Calculated properties

- Li2InGaSe2Te2 (space group C2): PBEsol calculated minimum vertical band gap 1.680 eV
- MoTaTi<sub>2</sub>C<sub>3</sub> (space group P1, no. 1): r2SCAN calculated E<sub>gap</sub> 0.00 eV
- bismuth oxytelluride (space group I4/mmm, no. 139): HSEsol calculated E<sub>gap</sub> 0.28 eV
- SrCaO2 (space group R-3m), +2% biaxial strain in the (0001) plane: PBEsol volume 15.6 Å³/atom
- Ni<sub>7</sub>Pt (space group P-6m2, no. 187): HSE06 (remark: doubtful: the cells may be in different spin or electronic states, so their differences needn't come from the stated change) electronic density of states near the Fermi level (within about 0.2 eV) 0.423 states/eV per atom, degree of spin polarisation around E<sub>F</sub> -51.16 %, largest atomic spin magnetic moment 1.015 Bohr magnetons
- Al<sub>4</sub>Ir<sub>2</sub>Fe (space group P4/mmm, no. 123): r2SCAN electronic density of states near the Fermi level (within about 0.4 eV) 0.292 states/eV per atom, energy relative to the ordered I4/mmm structure -20.40 meV per atom
- Ru<sub>2</sub>ScZr<sub>2</sub>Mg (space group I4/mmm, no. 139): PBEsol volume 18.5 Å³/atom
- C26H10N4Se4 (space group P-1): r²SCAN+rVV10 volume 12.1 Å³/atom
- C<sub>4</sub>H<sub>10</sub>Cl<sub>2</sub>N<sub>6</sub>O<sub>4</sub>Zn (space group P2<sub>1</sub>/c, no. 14): BEEF-vdW calculated E<sub>gap</sub> 4.59 eV
- PbSr<sub>4</sub>S<sub>5</sub> (space group I4/m, no. 87): TPSSh calculated E<sub>gap</sub> 3.00 eV
- Au<sub>4</sub>PdY (space group F-43m, no. 216): SG4 electronic density of states near the Fermi level (within about 0.2 eV) 0.528 states/eV per atom, relative energy vs. the R3m polymorph 58.08 meV per atom
- B<sub>4</sub>NP<sub>2</sub>As (space group P3m1, no. 156), external pressure of 7.5 GPa: r²SCAN0 (remark: doubtful) calculated E<sub>gap</sub> 1.43 eV
- Zn<sub>4</sub>CdSeTe<sub>4</sub> (space group Imm2, no. 44): SevenNet-l3i5 (machine-learned potential) min. optical phonon freq. at Γ (imag. as negative) 36.97 cm⁻¹
- C<sub>20</sub>H<sub>10</sub>N<sub>2</sub> (space group P-1, no. 2), external pressure of 3 GPa: PBEsol+D3 CBM effective mass 2.21 m₀
- ferroelectric LiNbO3 (space group R3c): PBEsol volume 10.5 Å³/atom; vs experiment: volume 10.55 Å³/atom (diffraction)
- BaAsTe<sub>2</sub>F (space group C2/m, no. 12): rVV10 min. optical phonon freq. at Γ (imag. as negative) -43.71 cm⁻¹
- Si<sub>3</sub>N (space group Cmmm, no. 65), external pressure of 3 GPa: vdW-DF2 volume 25.4 Å³/atom
- ZrHf<sub>3</sub>O<sub>8</sub> (space group Cc, no. 9): HSE06 calculated E<sub>gap</sub> 4.83 eV
- lanthanum manganite (space group R-3, no. 148): r2SCAN (remark: not the ground state) largest atomic spin magnetic moment 4.323 Bohr magnetons; vs experiment: LaMnO3 (orthorhombic, Pnma): ordered moment 3.7 μB (for Mn, 4.2 K)
- TlIF6 (space group R-3m): MS2 volume 18.5 Å³/atom
- LiPt<sub>2</sub>Ca<sub>2</sub> (space group Immm, no. 71): r²SCAN+SOC volume 20.7 Å³/atom
- Hg<sub>3</sub>SeTe<sub>2</sub> (space group C2, no. 5): PBEsol isotropic shear modulus μ (Hill approximation) 14.65 GPa, Hill Young's modulus E<sub>H</sub> 38.04 GPa, Poisson's ratio (Hill) 0.299, aggregate compressional wave velocity V<sub>P</sub> 2.366 km/s, aggregate shear-wave velocity V<sub>S</sub> 1.268 km/s
- GaAl2Sb3 (space group P3m1), P3m1 order with 33% unlike pairs: r²SCAN+D4 volume 29.0 Å³/atom
- C<sub>4</sub>H<sub>10</sub>N<sub>2</sub>O<sub>4</sub> (space group Pccn, no. 56), under biaxial strain of -2% in the (010) plane: HSE06+D3(BJ) calculated E<sub>gap</sub> 7.04 eV
- magnesium thioaluminate (space group R-3m, no. 166): HSE06+D3 volume 20.6 Å³/atom; vs experiment: MgAl2S4 (Pnma): volume 19.10 Å³/atom (diffraction)
- CdBeSiO<sub>4</sub> (space group I-4, no. 82), in the BeCdGeO<sub>4</sub> lattice: PBEsol elastic stiffness c33 100.4 GPa, elastic stiffness c44 64.75 GPa, Poisson's ratio (Hill) 0.255, aggregate compressional wave velocity V<sub>P</sub> 6.228 km/s, aggregate shear-wave velocity V<sub>S</sub> 3.573 km/s, Debye temperature from elastic constants 515.6 K
- Zr<sub>4</sub>BaO<sub>9</sub> (space group Pmmn, no. 59): PBEsol E<sub>f</sub> -3.41 eV/atom
- Mo4Te7Se (space group Cm), -3.6% biaxial strain in the (100) plane, other dimensions held: r²SCAN+rVV10 average nearest-neighbor distance 2.653 Å, shortest Te–X distance (X in the first shell) 2.693 Å, maximum first-shell Te–neighbour separation r<sub>max</sub> 2.706 Å
- Sc4CdCu2Zn (space group R-3m): PET-MAD-S 1.6 (machine-learned potential) E<sub>f</sub> -0.32 eV/atom
- GaAlNp (space group P6/mmm, no. 191), under biaxial strain of +2.4% in the (0001) plane: optB86b-vdW electronic density of states near the Fermi level (within about 0.4 eV) 1.540 states/eV per atom, degree of spin polarisation around E<sub>F</sub> 33.52 %, largest atomic spin magnetic moment 3.656 Bohr magnetons
- TiCsSe<sub>2</sub> (space group C2/c, no. 15), under biaxial strain of -1% in the (100) plane: PBEsol magnetic moment per atom 0.25 μ_B/atom
- AgIn<sub>5</sub>SeS<sub>7</sub> (space group R3m, no. 160): PBEsol electronic density of states near the Fermi level (within about 0.4 eV) 0.230 states/eV per atom